Computed values

When the Nb-Pt compound Nb2Pt (P4/nmm) is calculated with PET-OMAD-S (machine-learned potential), the C44 is 57.11 GPa, the Hill-averaged Poisson ratio is 0.364, the polycrystalline P-wave velocity is 4.553 km/s, the transverse sound velocity vt of the polycrystalline aggregate is 2.105 km/s and the θD^el is 275.4 K.
We ran DFT-r2SCAN on the sodium indium selenide NaInSe2 (I-42d) and found that its cell volume per atom is 30.4 Å^3/atom. In experiments on NaInSe2 (R-3m), the volume is 23.79 Å³/atom (diffraction).
When TaNbAgNi (P4mm) is calculated with PET-OMat-S (machine-learned potential), the cell volume per atom is 16.3 Å^3/atom.
When the tungsten germanide W2Ge3 (I4/mmm) is calculated with DFT-HSE06, the calculated E_gap is 0.00 eV.
We ran HSE06+D3(BJ) on the scandium gallium telluride ScGaTe3 (Cmc21) and found that its formation enthalpy is -0.91 eV/atom.
When TiPd5 (Cmmm) is calculated with DFT-PBEsol, the formation enthalpy is -0.50 eV/atom.
We ran DFT-r2SCAN on KBaHgAs (F-43m) and found that its cell volume per atom is 32.2 Å^3/atom.
We ran DFT-HSE06 on the calcium magnesium gallium nitride CaMg2Ga2N4 (Cm) and found that its calculated smallest direct gap is 2.864 eV.